With DFT (r2SCAN), we obtain for Cu2GaBSe4 (I-4) a mean atomic volume of 19.3 Å³ per atom.

With r2SCAN+rVV10, we obtain for the barium tin sulfide BaSnS3 (P21/c) a mean atomic volume of 29.1 Å³ per atom.

Measurements on Sb (R-3m) find a volume of 29.96 Å³/atom (4 K, diffraction). With r2SCAN+rVV10, we obtain for rhombohedral Sb (R-3m) a mean atomic volume of 30.7 Å³ per atom.

Calculations on the zirconium telluride Zr3Te (I-4) with DFT (r2SCAN) yield a mean atomic volume of 23.0 Å³ per atom.

Calculations on the lanthanum yttrium oxide LaYO3 (Ibca) with DFT (r2SCAN) yield a mean atomic volume of 16.6 Å³ per atom.

With DFT (r2SCAN), we obtain for the zirconium ruthenium germanide ZrRuGe (Ima2) a mean atomic volume of 16.5 Å³ per atom.

With r2SCAN+rVV10, we obtain for Cu3GeTe4 (I-42m) a mean atomic volume of 25.8 Å³ per atom.

With DFT (r2SCAN), we obtain for the scandium hafnium nitride Sc4HfN5 (Immm) a mean atomic volume of 11.4 Å³ per atom.